Computed values

1. AlGaO<sub>3</sub> in No. 148, (11-20) slab, 9.8 Å thick: DFT (PBE) ionisation energy 7.00 eV
2. BN in No. 187, free-standing 2D crystal, 2L: DFT-LDA (remark: doubtful) ionisation energy 6.14 eV
3. InGaS2, neutral S vacancy (next to 3 Ga) in a sheet, 36-atom cell: DFT (PBE) (remark: doubtful) ionisation energy 5.70 eV
4. M-O<sub>4</sub>TaY in No. 15, (010) slab, 5.5 Å thick: DFT (PBE) ionisation energy 7.06 eV
5. KF, (001) film, about 14 Å thick, with Ag for the outermost K: HSE06@PBE ionisation energy 7.74 eV
6. GaS in P63mc, sheet, 3 layers: RPBE+D3 ionisation energy 5.54 eV; vs experiment: GaS (P63/mmc): ionisation energy 6.5 eV
7. 10H-I<sub>2</sub>Pb, free-standing 2D crystal, 2L: PBE+D3(BJ) ionisation energy 6.26 eV
8. AuLaO<sub>2</sub> in No. 166, (11-20) slab, 3.9 Å thick: HSE03 ionisation energy 5.72 eV
9. CdHgTe<sub>2</sub> in No. 156, (11-20) slab, 9.2 Å thick: r2SCAN meta-GGA ionisation energy 5.46 eV
10. O<sub>4</sub>SiTi in No. 65, (100) slab, 9.4 Å thick: DFT (PBE) ionisation energy 7.45 eV
11. zincblende AlP in No. 216, (110) slab, 5.8 Å thick: DFT (PBEsol) ionisation energy 5.59 eV
12. ferroelectric LiNbO3 in R3c, (11-20) surface, 10.4 Å film: DFT-LDA ionisation energy 6.87 eV
13. 3C-CSi, (110) slab, H-terminated 10.9 Å slab: DFT (PBE) ionisation energy 5.08 eV
14. 1T-HfSe<sub>2</sub> in No. 164, free-standing 2D crystal, 3L: DFT (PBEsol) ionisation energy 5.52 eV
15. In<sub>3</sub>SSe<sub>2</sub> in No. 8, free-standing 2D crystal, 1 monolayer: PBE0@PBE ionisation energy 6.91 eV
16. wurtzite InSb, (10-10) slab, 4.0 Å thick: HSE06 hybrid DFT ionisation energy 5.21 eV; vs experiment: InSb (F-43m): ionisation energy 4.9 eV
17. MgS in No. 186, (10-10) slab, 10.4 Å thick: PBE0@PBE ionisation energy 7.22 eV
18. P<sub>2</sub>PtSe<sub>6</sub>Sn in No. 5, free-standing 2D crystal, 1 monolayer: DFT-LDA ionisation energy 5.66 eV
19. In3Ga3S2Se4, sheet: DFT (PBEsol) (remark: doubtful) ionisation energy 6.04 eV
20. zincblende GaP in No. 216, (110) slab, 15.4 Å thick: PBE+D3 ionisation energy 5.29 eV; vs experiment: ionisation energy 6.01 eV ((110) face)
21. Se<sub>2</sub>Sn in No. 122, (110) slab, 22.3 Å thick: DFT (PBE) ionisation energy 6.12 eV
22. cubic InN, (110) slab, 8.9 Å thick: WC ionisation energy 5.24 eV
23. α-ClCs in No. 221, (110) slab, 11.2 Å thick: DFT-LDA ionisation energy 5.68 eV; vs experiment: ClCs (Pm-3m): ionisation energy 7.71 eV (photoelectric threshold)
24. CdSe, thin (10-10)-oriented layer, with a thickness of about 11 Å: r2SCAN meta-GGA ionisation energy 5.91 eV
25. MgTe<sub>3</sub>Zn<sub>2</sub> in No. 156, (11-20) slab, 8.7 Å thick: SCAN ionisation energy 5.62 eV
26. CdMnCl4 in C2/m, sheet, 2 layers: DFT-LDA ionisation energy 6.44 eV
27. LaNbO4 in I41/a, (001) surface, 11.7 Å film: DFT (PBE) ionisation energy 6.91 eV
28. BiIO<sub>2</sub>Sr in No. 63, (100) slab, 8.8 Å thick: r2SCAN meta-GGA ionisation energy 5.75 eV
29. Al<sub>2</sub>AsInP<sub>2</sub> in No. 156, (11-20) slab, 8.0 Å thick: DFT-LDA ionisation energy 5.74 eV
30. Al<sub>4</sub>As<sub>5</sub>Ga in No. 44, (010) slab, 10.1 Å thick: rSCAN ionisation energy 5.53 eV
31. InN<sub>3</sub>Sc<sub>2</sub> in No. 139, (110) slab, 4.5 Å thick: vdW-DF-cx ionisation energy 4.03 eV
32. Ga2AlSbAs2 in Imm2, (100) surface, 4.1 Å film: revTPSS ionisation energy 5.01 eV